LiBa2InTe3 (lithium barium indium telluride) (space group P63mc, No. 186)
functional: r2SCAN+rVV10
net magnetization: 0.00 Bohr magnetons per atom

ThTeSe2 (space group Cmcm, No. 63)
functional: vdW-DF-cx
net magnetization: 0.00 Bohr magnetons per atom

TmSiO (space group P63mc, No. 186)
functional: DFT-r2SCAN
remark: 4f moments left out
net magnetization: 0.00 Bohr magnetons per atom

LiSm3SiTe3S4 (space group P63, No. 173)
functional: DFT-r2SCAN
remark: 4f moments left out
net magnetization: 0.00 Bohr magnetons per atom

EuZnIn (space group Pnma)
functional: DFT-r2SCAN
net magnetization: 0.00 Bohr magnetons per atom
measured: EuZnIn (alloy, Imma): saturation moment per atom 2.333 μB (in a saturating field, 5 K, magnetisation)

Rb2SnCl2F2 (space group Pnma)
functional: r2SCAN+rVV10
net magnetization: 0.00 Bohr magnetons per atom

Be2Si2C3 (space group I-4m2)
functional: r2SCAN+rVV10
net magnetization: 0.00 Bohr magnetons per atom

As2Se3 (arsenic triselenide) (space group R-3m, No. 166)
functional: r2SCAN+D4
net magnetization: 0.00 Bohr magnetons per atom

PrBiHf2O7 (space group P21)
functional: DFT-r2SCAN
remark: 4f moments left out
net magnetization: 0.00 Bohr magnetons per atom

ScCuBe4 intermetallic (space group Cmmm, No. 65)
functional: DFT-PBEsol
net magnetization: 0.00 Bohr magnetons per atom

Cu10Mn2S7 (copper manganese sulfide) (space group Cc, No. 9)
functional: DFT-r2SCAN
net magnetization: 0.00 Bohr magnetons per atom

Hf2Ta2C3Se2 (space group P-3m1)
functional: r2SCAN+rVV10
net magnetization: 0.00 Bohr magnetons per atom

K8Pd6Se13 (potassium palladium selenide) (space group R-3m, No. 166)
functional: DFT-r2SCAN
net magnetization: 0.00 Bohr magnetons per atom

Al4Si3O12 (space group I4122)
functional: DFT-r2SCAN
net magnetization: 0.00 Bohr magnetons per atom

Li2Pt3 intermetallic (space group R-3m, No. 166)
functional: DFT-r2SCAN
net magnetization: 0.00 Bohr magnetons per atom

PaTe5 (protactinium telluride) (space group Cmcm, No. 63)
functional: rev-vdW-DF2
net magnetization: 0.00 Bohr magnetons per atom